Volume: calculated and measured

Ti3NiAl2N (Fd-3m): lab: 13.12 Å³/atom (diffraction) | calculated: r2SCAN 12.95 Å³/atom
C8H4Cl2CuN2S4 (C2/m): lab: 14.65 Å³/atom (298 K, diffraction) | calculated: r2SCAN+rVV10 13.95 Å³/atom
antiferrodistortive SrTiO3: lab: 11.84 Å³/atom (diffraction) | calculated: r2SCAN 11.92 Å³/atom; PBE 12.22 Å³/atom; PBEsol 11.8 Å³/atom
CsGaBP2O8(OH) (P21/c): lab: 12.50 Å³/atom (295 K, diffraction) | calculated: r2SCAN 12.7 Å³/atom